Computed values

Within PET-OMat-S+D3(BJ) (machine-learned potential), Cd2ZnCl6 (C2/m) is found to have a lowest zone-centre optic mode frequency (negative when imaginary) of 38.76 cm-1. 3R-tungsten disulfide was studied in revTPSS, where its electron effective mass equals 0.57 m_e. Within HSE06@PBE, a neutral missing Se atom (next to 3 W) in ordered W0.5Mo0.5Se2 (P-6m2, No. 187) (supercell of 24 atoms) is found to have a computed largest spacing between adjacent energy levels near the Fermi level of 1.083 eV and a computed highest occupied to lowest unoccupied eigenvalue gap of 1.083 eV. In experiments on W0.5Mo0.5Se2 (monolayer, P63/mmc), the optical gap is 1.57 eV (monolayer, 300 K, photoluminescence). Within PBE, a Pb substitutional on Al in AgCuNiAl (F-43m, No. 216) (substitution level 1/8) is found to have a unit-cell edge length a of 6.073 angstrom, an average bond length at the dopant site (8 nearest neighbors) of 2.751 angstrom and a volume change per atom of 2.897 %. Within PBE, the (11-20) surface plane of MgHgZnTe3 (P3m1, No. 156) (9.0 Å thick film) is found to have an ionization potential of 5.3 eV. Within HSE06@PBE, the (010) surface plane of hafnium silicate (Cmmm, No. 65) (9.8 Å thick film) is found to have a computed direct band gap of 3.152 eV. The (100) surface plane of TaWSi4 (C2/m, No. 12) (4.0 Å thick film) was studied in PBEsol, where its density of states within about 0.2 eV of the Fermi energy equals 0.767 states/eV per atom. Within PBE0@PBE, Mg2SnO2Se2 (Cm, No. 8) is found to have a computed energy band gap of 1.8 eV. Within LDA, a neutral Si vacancy (site 1 of 11) in GeSi11 (Cm) (36-atom cell) (remark: doubtful) is found to have a net spin magnetization integrated over the cell of 0.250 μB and a maximum spin magnetic moment on a single atom of 0.048 μB. Within LDA, the (100) surface plane of CaPd2As2 (I4/mmm, No. 139) (8.6 Å thick film) (remark: doubtful: it includes the strain energy of another functional's geometry) is found to have a γ_surf of 1.1 J/m^2. Within PET-OMAD-S (machine-learned potential), TiGeSi (C2/c, No. 15) is found to have a formation energy per atom of -0.6 eV/atom. Within PBE+D3(BJ), an atomically thin sheet of Zn2NCl (P3m1, No. 156) (N = 2 layers) is found to have an energy of cleavage of 0.4 J/m^2.